Simulation summary

Crystal; Space group; System; Theory; Remark; Highest Γ-point phonon frequency [cm-1]; experiment
LuIr4Au; F-43m; -; HSE06 hybrid DFT; without LO-TO splitting; 244; -
ZrNbAl4; F-43m; +1% (001) biaxial strain, out-of-plane dimension fixed; DFT (PBEsol); without LO-TO splitting; 509; -
alpha-quartz silica; -; -; DFT (PBEsol); without LO-TO splitting; 1134; highest zone-centre phonon 1157 cm⁻¹ (1.5 K, infrared reflectivity fit)
CaIr2SiGe; I4mm; -; r2SCAN meta-GGA; without LO-TO splitting; 407; -
TaVWRu; P4mm; -1.5% uniaxial strain parallel to [110]; DFT (PBEsol); "doubtful: differences from other cells or methods may come from unequal k-meshes, smearings or other settings; without LO-TO splitting"; 307; -
boron nitride; F-43m; +0.5% isotropic strain within the (111) plane; DFT (PBEsol); without LO-TO splitting; 1046; unstrained BN (zinc blende (cubic), F-43m): highest zone-centre phonon 1056 cm⁻¹ (Raman scattering)
AgNCO; Cmcm; +1% isotropic strain within the (100) plane; HSE06+D3; "doubtful: it relaxed to a cell whose proportions differ from the given one's by over 8%; without LO-TO splitting"; 2290; -
CsKS; R-3m; -; PET-OMAD-S (machine-learned potential); without LO-TO splitting; 177; -
BaRh3Ge2; P6/mmm; -; DFT (PBEsol); without LO-TO splitting; 262; -
gallium arsenide; -; shear strain of +4.5% between the [001] and [110] directions; r2SCAN meta-GGA; without LO-TO splitting; 272; unstrained GaAs (F-43m): highest zone-centre phonon 269.1 cm⁻¹ (polycrystal, 295 K, micro-Raman)
In2TeS4; C2/m; -2.25% biaxial strain in the (001) plane, other dimensions held; HSE06+D3; without LO-TO splitting; 364; -
TiCuAl4; P4/mmm; -; MACE-MPA-0 (machine-learned potential); without LO-TO splitting; 284; -
In2Ga2N3As; Pmm2; -; HSE06 hybrid DFT; without LO-TO splitting; 573; -
ordered InP0.5Sb0.5; R3m; -; r2SCAN meta-GGA; "doubtful: differences from other cells or methods may come from unequal k-meshes, smearings or other settings; without LO-TO splitting"; 310; -
InGa3Al2Sb6; P3m1; -; DFT (PBEsol); without LO-TO splitting; 317; -
Pb2ClF5; I4mm; -; r2SCAN meta-GGA; without LO-TO splitting; 488; -
magnesium orthogermanate; Fd-3m; -3% uniaxial strain parallel to [001]; DFT (PBEsol); without LO-TO splitting; 757; unstrained Mg2GeO4 (Fd-3m): highest zone-centre phonon 777 cm⁻¹ (powder, Raman)
Cs2HgSiSe4; I-42m; -; PBEsol+D3; without LO-TO splitting; 396; -
AlBAs2; P-4m2; +1.5% (001) biaxial strain, out-of-plane dimension fixed; r2SCAN meta-GGA; without LO-TO splitting; 612; -
Zr2HfNbSe8; C2/m; +2% biaxial strain in the (100) plane, other dimensions held; rVV10; without LO-TO splitting; 236; -
TiNi3Zn2; P4/mmm; -; DFT (PBEsol); without LO-TO splitting; 263; -
MgZn2CdTe4; Pm; -; PET-MAD-S 1.6 (machine-learned potential); without LO-TO splitting; 264; -
AlB2P3; P3m1; -; HSE06 hybrid DFT; without LO-TO splitting; 781; -
ZrNb3C3; R3m; 3 GPa; DFT (PBEsol); without LO-TO splitting; 678; -
Sr2BiH2; I4/mmm; -; r2SCAN meta-GGA; without LO-TO splitting; 937; -
BaCaAu4Si4; Cmmm; -; DFT (PBEsol); without LO-TO splitting; 398; -
Mg2AuGaSe4; I-42m; at 2 GPa; PET-OMat-S+D3(BJ) (machine-learned potential); without LO-TO splitting; 311; -
NaScS2; P-3m1; -; vdW-DF-C09; without LO-TO splitting; 361; -
LaPdGe2Si; I4mm; +2% isotropic strain within the (100) plane; HSE06 hybrid DFT; without LO-TO splitting; 325; -
In6PSb5; C222; 1.5 GPa; r2SCAN meta-GGA; without LO-TO splitting; 298; -
La2B; R-3m; -; DFT (PBEsol); without LO-TO splitting; 397; -
In3Se2S2; C2/m; -4.5% (001) biaxial strain, out-of-plane dimension fixed; PET-OMat-S (machine-learned potential); without LO-TO splitting; 250; -